Computed values

formula & symmetry & case & theory & remark & theoretical band gap [eV] & experimental value \\
\hline
Sb2O5 & Fdd2 & - & MGGAC & - & 2.0 & Sb2O5 (phase not stated): band gap 3.0 eV (anodic passive film on the metal) \\
silver gold chloride AgAuCl$_4$ & C2/c & -1% biaxial strain parallel to (001) & HSE06+D3(BJ) & - & 1.9 & - \\
MoW3Se8 & P-6m2 & - & rVV10 & - & 1.1 & - \\
Ba$_2$STe & R$\bar{3}$m & - & HSE06 & - & 2.3 & - \\
wurtzite BP & P63mc & +0.8% uniaxial strain along [11-20] & vdW-DF3-opt2 & - & 1.0 & unstrained BP (F-43m): band gap 2.2 eV (powder, optical spectroscopy) \\
In$_5$Ga$_2$P$_5$As$_2$ & R3m & +1.5% biaxial (0001) strain at constant perpendicular cell length & HSE06 & - & 0.8 & - \\
Ni3Si & Fm-3m & - & r2SCAN & - & 0.0 & Ni3Si (Pm-3m): band gap 0 eV (metallic, no gap) \\
ScHfAu4 & P4/mmm & - & HSE06 & - & 0.0 & - \\
LiSnP & R-3m & on the lattice of LiSnAs & HSE06 & - & 0.2 & - \\
MgCu3B & Pm-3m & - & BLYP & - & 0.0 & - \\
TaAg$_2$ intermetallic & Cmcm & - & LDA & - & 0.0 & - \\
Ti$_3$VRh$_2$Pt$_2$ intermetallic & Fmmm & - & HSE06 & not the ground state; doubtful & 0.0 & - \\
W3Al2 & P4/mbm & on the lattice of Ta3Al2 & MS0 & - & 0.0 & - \\
In$_3$AlP$_2$As$_2$ & P3m1 & -4.5% axial strain along [1$\bar{1}$00] at fixed cross-section & HSE06 & - & 1.1 & - \\
Sr2MnO3 & Immm & - & HSEsol & - & 0.0 & - \\
Mg$_2$AuRh intermetallic & Fm$\bar{3}$m & keeping the Mg$_2$AuAg lattice & PBEsol & - & 0.0 & - \\
platinum sulfide PtS & P4$_2$/mmc & under an applied pressure of 3 GPa & HSEsol & - & 1.6 & PtS (tetragonal, B17, P42/mmc) at ambient pressure: optical gap 0.8 eV (polycrystal) \\
KNaYScTe$_4$ & P2/m & - & rSCAN & - & 1.2 & - \\
TaMo8 & I4/mmm & at 1.5 GPa & r2SCAN & - & 0.0 & - \\
indium gallium aluminum phosphide In$_2$Ga$_2$Al$_3$P$_7$ & R3m & - & AM05 & - & 1.1 & - \\
Ge$_3$Si$_7$ & R3m & -0.75% biaxial strain parallel to (0001) & HSE06 & - & 1.0 & Si0.70Ge0.30 (alloy, amorphous): optical gap 1.5 eV (film, hydrogenated (a-Si1-xGex:H)) \\
Ag$_4$Br$_3$I & Pm$\bar{3}$m & - & PBE0 & - & 2.4 & AgBr0.75I0.25 (alloy, Fm-3m): band gap 2.45 eV (4.2 K, analysis of the indirect optical absorption edge) \\
Rb2LiIrBr6 & P-3m1 & - & LDA & - & 1.4 & - \\
zirconium tungsten silicide ZrWSi & P$\bar{6}$2m & - & LDA & - & 0.0 & - \\
B19 TiAu & Pmma & +1.5% biaxial strain in the (001) plane & AM05 & - & 0.0 & - \\
cesium gold bromide Cs$_5$AuBr$_4$ & I4/mmm & - & HISS & - & 3.3 & - \\
Ni$_2$AuCu intermetallic & C2/m & - & PBEsol+DMFT & - & 0.0 & - \\
lead oxide Pb$_3$O$_4$ & Pbam & uniaxially strained by +3% along [010] & PBEsol & - & 0.9 & unstrained Pb3O4 (P42/mbc): band gap 2.1 eV (diffuse reflectance spectroscopy) \\
AuAg intermetallic & Pmmn & - & HSE06 & - & 0.0 & - \\
Ca$_2$RhPdGa intermetallic & Imm2 & - & HISS & - & 0.0 & - \\
HgCN$_2$ & P2$_1$/c & +1.5% biaxial strain parallel to (010) & OFR2 & - & 1.9 & - \\
BAl$_4$Sb$_5$ & I$\bar{4}$ & - & HSE06 & - & 1.6 & - \\